Simulation summary

GGA-PBEsol run on IrAl₃ in R3̄m, -2.4% uniaxial strain along [1-100], other dimensions held finished: computed band gap = 0.00 eV
LAK run on CaH₁₂O₆Br₂ in P321, -1% uniaxial strain along [0001] finished: mean electron effective mass = 0.41 m_e
GGA-PBE run on cubic perovskite barium germanate in Pm3̄m finished: formation energy = -2.05 eV/atom
EAM (force field) run on Fe₄Co₃Pt in Cmmm, -2% uniaxial strain along [010] finished: energy relative to the unstrained cell = 1.435 meV/atom, uniaxial stress, positive in tension = -1.996 GPa
GGA-PBE run on SnGeN2 in R3m finished: mean electron effective mass = 0.30 m_e
GGA-PBEsol run on KYO₂ in R3̄m finished: mean electron effective mass = 0.70 m_e
MACE-MPA-0 (machine-learned potential) run on Au₄Si₃ in R3̄m (remark: doubtful: it includes the strain energy of another functional's geometry) finished: formation energy = 0.14 eV/atom
r²SCAN run on PtNiSi in F-43m, at 20 GPa finished: computed band gap = 0.00 eV; vs expt.: PtNiSi (P-62m) at ambient pressure: band gap 0 eV (metallic, no gap)
optB88-vdW run on TiMo₃N₂ in Imm2, +1.5% shear strain between [010] and [100] finished: density of states within about 0.2 eV of the Fermi level = 0.380 states/eV per atom
LDA run on Sb in Fm-3m finished: volume = 25.6 Å³/atom; vs expt.: volume 24.49 Å³/atom (diffraction)
rigid-ion Morse (force field) run on pyrophanite (manganese titanate) in R3̄ finished: volume = 11.2 Å³/atom; vs expt.: volume 10.89 Å³/atom (diffraction)
WC run on Hf3S4Se2, sheet, -1.5% biaxial strain in its plane (remark: doubtful) finished: electron affinity = 5.05 eV